{"compound": "triclinic C₄H₄AlI₃N₂", "space_group": "P1̄", "method": "optPBE-vdW", "remark": "doubtful", "orientationally averaged effective hole mass (harmonic average) [mₑ]": 2.381}
{"compound": "IrCo2PdGa4", "space_group": "R-3m", "method": "hybrid DFT (HSE06)", "density of states within about 0.2 eV of the Fermi energy [states/eV per atom]": 0.285, "degree of spin polarisation around E_F [%]": 1.95, "largest atomic spin magnetic moment [μB]": 1.708}
{"compound": "orthorhombic AlCoCuNi", "space_group": "Pmmm", "method": "SevenNet-0 (machine-learned potential)", "remark": "doubtful: it relaxed to a cell whose proportions differ from the given one's by over 8%", "bulk modulus [GPa]": 158}
{"compound": "TiAlTa2O8", "space_group": "P2", "method": "DFT-PBEsol", "density of states within about 0.4 eV of the Fermi energy [states/eV per atom]": 0.320, "degree of spin polarisation around E_F [%]": 56.09, "largest atomic spin magnetic moment [μB]": 0.625}
{"compound": "monoclinic Cr₂GaNaO₈", "space_group": "C2/m", "system": "+1.2% biaxial strain in the (100) plane", "method": "DFT-PBEsol", "ΔE vs. the undeformed cell [meV atom⁻¹]": 0.997, "mean in-plane normal stress in the tension-positive convention [GPa]": 1.263}
{"compound": "tetragonal AuP₂U", "space_group": "I4/mmm", "method": "DFT (r2SCAN)", "remark": "doubtful: it includes the strain energy of another functional's geometry", "formation energy [eV atom⁻¹]": -0.52}
{"compound": "Hf3SnO8", "space_group": "R-3m", "method": "DFT-PBEsol", "formation energy [eV atom⁻¹]": -3.10}
{"compound": "monoclinic Ir₂Ru₃Si₅", "space_group": "C2/m", "method": "DFT (r2SCAN)", "average volume per atom [Å³/atom]": 12.8}
{"compound": "Bi2YS4Cl", "space_group": "C2/m", "method": "DFT (r2SCAN)", "average volume per atom [Å³/atom]": 24.8}
{"compound": "tetragonal Au₂CuPd₅", "space_group": "I4/mmm", "system": "+2.25% uniaxial strain along [100]", "method": "EAM (force field)", "ΔE vs. the undeformed cell [meV atom⁻¹]": 2.478, "longitudinal stress in uniaxial tension (+) or compression (−) [GPa]": 2.219}
{"compound": "SC16 GaAs", "space_group": "Pa-3", "system": "+2.4% biaxial strain in the (001) plane", "method": "DFT-PBEsol", "ΔE vs. the undeformed cell [meV atom⁻¹]": 9.575, "mean in-plane normal stress in the tension-positive convention [GPa]": 2.847}
{"compound": "monoclinic CaNbO₆V", "space_group": "Cm", "system": "+1.5% shear strain between [010] and [100]", "method": "Hartree-Fock", "onset of the high-absorption region (α ≥ 10/μm) [eV]": 12.51, "reflectivity at 589 nm [%]": 6.273, "RI at 589 nm": 1.668, "imaginary refractive index (589 nm)": 0.000, "RI at 193 nm": 1.740, "imaginary refractive index (193 nm)": 0.000}
{"compound": "B20 CoGe", "space_group": "P213", "system": "-0.75% biaxial strain in the (111) plane", "method": "DFT-PBEsol", "average volume per atom [Å³/atom]": 11.9}
{"compound": "tetragonal F₄Nb", "space_group": "I4/mmm", "system": "+3% biaxial strain in the (001) plane", "method": "rVV10", "average volume per atom [Å³/atom]": 14.2}
{"compound": "tetragonal MnPd₃Zn₄", "space_group": "P4/mmm", "system": "-2% biaxial strain in the (001) plane", "method": "DFT-PBEsol", "average volume per atom [Å³/atom]": 13.5}
{"compound": "monoclinic HfS₃", "space_group": "P2₁/m", "system": "+1% uniaxial strain along [010]", "method": "GLLB-SC", "calculated energy band gap [eV]": 2.11, "expt.": "unstrained HfS3 (ZrSe3 type, P21/m): optical gap = 2.8 eV (optical absorption)"}
{"compound": "tetragonal ordered Nb₀.₇₅Ta₀.₂₅Ti", "space_group": "P4/mmm", "method": "DFT (r2SCAN)", "density of states within about 0.2 eV of the Fermi energy [states/eV per atom]": 1.898}
{"compound": "monoclinic As₄Ga₂Sr₃", "space_group": "C2/m", "system": "+1% uniaxial strain along [010], other dimensions held", "method": "DFT-PBEsol", "density of states within about 0.2 eV of the Fermi energy [states/eV per atom]": 0.111, "ΔE vs. the undeformed cell [meV atom⁻¹]": 0.619, "longitudinal stress in uniaxial tension (+) or compression (−) [GPa]": 0.884}
{"compound": "rhombohedral Ga₂N₃Ti₅", "space_group": "R3̄m", "system": "at 6 GPa", "method": "DFT-PBEsol", "density of states within about 0.2 eV of the Fermi energy [states/eV per atom]": 0.496}
{"compound": "tetragonal HfMoSi₄Ta₄", "space_group": "P4/m", "method": "MACE-MPA-0 (machine-learned potential)", "elastic stiffness coefficient c44 [GPa]": 158.4, "Poisson's ratio (Voigt–Reuss–Hill average)": 0.269, "v_L (polycrystal) [km s⁻¹]": 5.633, "S-wave velocity of the polycrystalline material [km s⁻¹]": 3.166, "Debye temperature derived from elastic moduli [K]": 421.3}
{"compound": "tetragonal SiTa₈", "space_group": "I4/mmm", "method": "DFT (r2SCAN)", "calculated energy band gap [eV]": 0.00}
{"compound": "Ag3PS4", "space_group": "I-42m", "method": "DFT (r2SCAN)", "calculated energy band gap [eV]": 1.42, "expt.": "Ag3PS4 (Pmn21): band gap = 2.43 eV (powder, diffuse reflectance)"}
{"compound": "tetragonal MgO₁₂Sr₃Zr₄", "space_group": "P4̄2m", "method": "rigid-ion Morse (force field)", "average volume per atom [Å³/atom]": 13.8}
{"compound": "hexagonal Al₂BaIn₂O₇", "space_group": "P6₃/m", "system": "at 4.5 GPa", "method": "hybrid DFT (HSE06)", "CBM effective mass [mₑ]": 0.38}